Calculated properties

| crystal | space group | system | functional | remark | result | observed |
|---|---|---|---|---|---|---|
| CsCl-type RbBr | - | +2.25% uniaxial strain along [110], other dimensions held | r²SCANh | - | calculated smallest direct gap 5.645 eV | unstrained RbBr (Fm-3m): band gap = 7.7 eV (single crystal) |
| CdSnGe2O7 | C2 | - | GGA-PBEsol | - | volume 13.0 Å³ per atom | - |
| WVSeTe<sub>3</sub> | P3m1 | on the lattice of WMoSeTe3 | rev-vdW-DF2 | - | net moment 0.13 μB per atom | - |
| Co5Pt2Cu | P3m1 | +1.5% biaxial strain in the (0001) plane | GGA-PBE | - | net moment 1.12 μB per atom | - |
| theta-Ni<sub>2</sub>Si | P6<sub>3</sub>/mmc | at 6 GPa | vdW-DF-cx | - | density of states within about 0.2 eV of the Fermi level 0.554 states/eV per atom | - |
| GeSi<sub>2</sub>O<sub>6</sub> | C222 | -0.5% uniaxial strain along [100] | rigid-ion Morse (force field) | - | energy relative to the unstrained cell 0.140 meV/atom; uniaxial stress, positive in tension -0.599 GPa | - |
| HfNb<sub>3</sub>S<sub>4</sub>O<sub>4</sub> | Cmmm | - | LDA | - | calculated band gap 0.00 eV | - |
| Ga<sub>5</sub>AlP<sub>6</sub> | Pm | +3% biaxial strain in the (001) plane | GGA-PBEsol | - | calculated smallest direct gap 1.200 eV | - |
| Mn<sub>3</sub>Fe<sub>3</sub>Sn<sub>2</sub> | P-6m2 | - | r²SCAN | - | density of states within about 0.2 eV of the Fermi level 0.816 states/eV per atom; spin polarisation near the Fermi level -34.12 %; largest spin moment on one atom 3.117 μB | - |
| Al<sub>3</sub>AsSb<sub>2</sub> | P3m1 | - | PET-OMat-S (machine-learned potential) | - | bulk modulus 53 GPa | - |
| skutterudite CoAs3 | Im-3 | - | GGA-PBE | - | density 6.670 g/cm³; mean distance to the nearest neighbour 2.345 Å; lattice constant a 8.267 Å; mean distance from the As site to its 4 nearest neighbours 2.457 Å | density = 6.79 g/cm³ (skutterudite), a = 8.189 Å (skutterudite, X-ray diffraction) |
| vacancy-ordered double perovskite Cs<sub>2</sub>SnI<sub>6</sub> | - | +1% uniaxial strain along [001] | LDA | - | volume 40.5 Å³ per atom | unstrained Cs2SnI6 (Fm-3m): volume = 43.67 Å³/atom (293 K, diffraction) |
| NiFBr | R3m | - | rev-vdW-DF2 | - | largest spin moment on one atom 1.466 μB | - |
| CuInO<sub>3</sub> | R3m | -2.4% uniaxial strain along [0001] | SevenNet-l3i5 (machine-learned potential) | - | volume 11.6 Å³ per atom | - |
| ZrSiO<sub>4</sub> | C2 | - | GGA-PBEsol | doubtful | hole mass (harmonic mean over directions) 2.300 m_e | - |
| ordered Mg<sub>0.5</sub>Zn<sub>0.5</sub>Se | P3m1 | - | PBEsol+D3(BJ) | - | bulk modulus 55 GPa | - |
| YSc<sub>3</sub>In<sub>2</sub>N<sub>6</sub> | Cm | -1.5% uniaxial strain along [100] | MACE-MPA-0 (machine-learned potential) | - | energy relative to the unstrained cell 1.925 meV/atom; uniaxial stress, positive in tension -3.391 GPa | - |
| InAlTe<sub>3</sub> | P6<sub>3</sub>/mmc | - | PET-OMAD-S (machine-learned potential) | - | lowest optical phonon at the zone centre (negative if imaginary) -79.44 cm⁻¹ | - |
| Sc<sub>2</sub>GaAlO<sub>6</sub> | R3 | - | GGA-PBEsol | doubtful | mean electron mass 2.45 electron masses | - |
| PdNi<sub>3</sub>Ge<sub>2</sub>Si<sub>2</sub> | Pm | +1.5% biaxial strain in the (010) plane, other dimensions held | GGA-PBE | - | density of states within about 0.2 eV of the Fermi level 0.320 states/eV per atom; energy relative to the unstrained cell 5.850 meV/atom; mean in-plane stress, positive in tension 4.231 GPa | - |
| Ga3AlAs4 | Pm | -1% biaxial strain in the (001) plane | HSE06@PBE | - | calculated band gap 1.49 eV | Ga0.75Al0.25As (alloy, F-43m): band gap = 1.81 eV (film, 300 K, direct, reflectivity) |
| MnRuP<sub>2</sub> | P2<sub>1</sub>/m | -1.5% biaxial strain in the (100) plane | rev-vdW-DF2 | - | density of states within about 0.2 eV of the Fermi level 0.494 states/eV per atom; energy relative to the unstrained cell 6.759 meV/atom; mean in-plane stress, positive in tension -6.120 GPa | - |
| AgSb<sub>2</sub>GaSe<sub>5</sub> | P3m1 | - | PET-OMat-S (machine-learned potential) | doubtful: it includes the strain energy of another functional's geometry | energy of formation -0.24 eV per atom | - |
| YScInN3 | C2/m | - | MS2 | - | calculated band gap 1.17 eV | - |